DFT results

HSE06 run on Zr4RuRh (101) in P4/mmm, 12.5 Å thick finished: density of electronic states g(E) within roughly 0.2 eV on either side of the Fermi level = 0.656 states/eV per atom
BEEF-vdW run on NbVMo3 (001) in Cmcm, 4.4 Å thick finished: density of electronic states g(E) within roughly 0.2 eV on either side of the Fermi level = 1.194 states/eV per atom
SCAN+rVV10 run on 4Hb-TaSe2 in P63/mmc finished: density of electronic states g(E) within roughly 0.4 eV on either side of the Fermi level = 0.527 states/eV per atom
PBEsol run on Y8Ge5Te in I-4, Sb(Ge) center (site 1 of 2), substitution level 1/10 finished: density of electronic states g(E) within roughly 0.4 eV on either side of the Fermi level = 0.702 states/eV per atom
PBEsol run on CaLaNi4In2 in Pmm2, neutral V(La) center, relative to the pure elements, supercell of 32 atoms finished: E_form = 3.18 eV
PBEsol run on PtTe, film with its surfaces parallel to the (101) planes, t ≈ 14 Å, outermost Te atoms replaced with O finished: electron work function = 5.39 eV
HSE06 run on Zr6IrSb2 in P-62m finished: density of electronic states g(E) within roughly 0.4 eV on either side of the Fermi level = 0.540 states/eV per atom
SOGGA run on RhCoRu2Ni2 in Cm finished: magnetization M = 0.39 μB/atom
LDA run on CuRh2O4 in I41/amd, Cl substituting for O, 1 in 16 (remark: doubtful: it includes the strain energy of another functional's geometry) finished: ΔE_sub = 1.54 eV
PBEsol+U+SOC run on SmNi2Sb2 in P4/nmm (remark: not the ground state) finished: magnetization M = 1.19 μB/atom
HSE06 run on Sr2RuRhSi2 in P-4m2 (remark: doubtful: it relaxed to a cell whose proportions differ from the given one's by over 8%) finished: heat of formation = -0.81 eV/atom
r2SCAN run on SrIrGaO6 (11-20) in P312, 5.1 Å thick finished: surface energy γ = 0.63 J m-2
PET-OMat-S (machine-learned potential) run on CaIrCoSi2 in I-4m2 (remark: without LO-TO splitting) finished: highest-frequency Γ mode without LO–TO splitting = 413 cm⁻¹
PBEsol run on MoNiP in Pnma finished: volume = 12.0 Å^3/atom; vs expt.: MoNiP (P-62m): volume = 12.24 Å³/atom (diffraction)
PBEsol run on W3Mo5 in Pmm2, Mo-site vanadium (site 3 of 5), substitution level 1/20 finished: density of electronic states g(E) within roughly 0.4 eV on either side of the Fermi level = 0.560 states/eV per atom
HSE06 run on MoO2Cl2, N(O) center (site 2 of 2) in a sheet, with 12.5% nitrogen finished: ionization potential = 8.72 eV